Computed values

| Formula | Symmetry | Case | Functional | Remark | Result | expt. |
|---|---|---|---|---|---|---|
| SnGeO$_4$ | P$\bar{4}$2$_1$m, #113 | 2:2 superlattice | DFT (PBEsol) | - | volume 11 Å³ per atom | - |
| V$_2$GaP | P6$_3$/mmc, #194 | - | PET-MAD-S 1.6 (machine-learned potential) | - | bulk modulus 138 GPa | - |
| CoO$_2$ | - | 2D form | HSE03 | - | largest spin moment on one atom 1.144 μB | - |
| ZnCdSeTe | Pmm2, #25 | 3:3 superlattice | Stillinger-Weber (force field) | - | volume 28 Å³ per atom | - |
| rutile VO$_2$ | - | - | revPBE | - | calculated band gap 0.0 eV | VO2 (P21/c): band gap = 0.6 eV |
| Sb$_2$Se$_3$ | - | 2D form, 2L, parallel, top-layer Se over bottom-layer Sb | PBE0@PBE | - | ionization potential 5.5 eV | - |
| SnO2 | - | sheet, two layers, turned 180°, O over O | DFT (PBEsol) | - | electron affinity 6.0 eV | - |
| AlGaB$_4$N$_6$ | Pm, #6 | 1:1 superlattice | MACE-MPA-0 (machine-learned potential) | - | formation energy -0.8 eV per atom | - |
| PbGeSe$_2$Te | - | 2D form, 2L, parallel, top-layer Se over bottom-layer Pb | rVV10 | - | density of states within about 0.2 eV of the Fermi level 0.684 states/eV per atom; binding energy of the two layers 0.559 J/m² | - |
| ZnHgHf$_2$O$_6$ | R32, #155 | 1:1 superlattice | MACE-MPA-0 (machine-learned potential) | - | volume 13 Å³ per atom | - |
| PbSe | - | 2D form | r2SCAN meta-GGA | doubtful | ionization potential 6.7 eV | - |
| CdHg$_2$Zn$_3$S$_6$ | Cm, #8 | - | DFT (PBE) | - | formation energy -0.5 eV per atom | - |
| WSeS | P$\bar{6}$m2, #187 | 4:4 superlattice | r2SCAN meta-GGA | - | mean electron effective mass 0.56 electron masses | - |
| Bi$_2$S$_3$ | - | 2D form, bilayer, parallel stacking, S over S | PBE+D3 | - | electron affinity 5.4 eV | - |
| CuAu-type GaInP$_2$ | - | - | PET-MAD-S 1.6 (machine-learned potential) | - | volume 23 Å³ per atom | - |
| YNbO$_4$ | I$\bar{4}$m2, #119 | - | DFT (PBE) | - | volume 15 Å³ per atom | YNbO4 (C2/c): volume = 12.36 Å³/atom (diffraction) |
| NbWGeSi3 | Cm | - | PET-MAD-S 1.6 (machine-learned potential) | - | volume 14 Å³ per atom | - |
| Bi2SeTe2 | - | sheet | PBE+D3(BJ) | - | calculated band gap 0.9 eV | - |
| HfZnCd | Pma2 | 2 + 2 superlattice | PET-OMat-S (machine-learned potential) | - | volume 19 Å³ per atom | - |
| BiSbSeTe2 | - | sheet, two layers, turned 180°, Te over Sb | PBE+D3(BJ) | doubtful | electron affinity 4.4 eV | - |
| MoSe$_2$ | - | 2D form, bilayer, 180° twist, Se above a hollow site | PBE+D3(BJ) | - | electron affinity 3.9 eV | - |
| Fe2PtNi | P4/mmm | - | DFT-LDA | - | net magnetic moment 1.6 μB per atom | - |
| chalcopyrite ZnGeP$_2$ | - | - | mBJ | - | hole mass (harmonic mean over directions) 0.283 m_e | hole mass = 0.5 m_e (260 to 430 K, transport) |
| YNiCo | Imma | - | MACE-MPA-0 (machine-learned potential) | - | formation energy -0.3 eV per atom | - |
| KLiNb$_2$O$_6$ | R3, #146 | - | r2SCAN+D3(BJ)-ATM | - | volume 12 Å³ per atom | - |
| AlGaN$_2$ | P$\bar{3}$m1, #164 | 4:4 superlattice | DFT (PBE) | - | mean electron effective mass 0.28 electron masses | - |
| rhombohedral Mg₂O₂SSe | R3m | (2+2) SL | MACE-MPA-0 (machine-learned potential) | - | volume 15 Å³ per atom | - |
| BaCaNb$_2$O$_6$ | Amm2, #38 | - | MACE-MPA-0 (machine-learned potential) | - | volume 14 Å³ per atom | - |
| InGaTe$_2$ | - | 2D form, 2L, parallel, top-layer Te over bottom-layer Ga | PBEsol+D4 | doubtful | electron affinity 4.1 eV | - |
| Cu$_3$TeSe | Pm, #6 | 2:2 superlattice | PET-OMat-S (machine-learned potential) | - | bulk modulus 67 GPa | - |
| MoSSe | - | 2D form, 2L, parallel, top-layer Se over bottom-layer Mo | HSE06 hybrid DFT | - | calculated band gap 1.3 eV | - |
| GaS | - | 2D form, bilayer, 180° twist, S on top of Ga | r2SCAN+D3(BJ) | - | electron affinity 3.9 eV | - |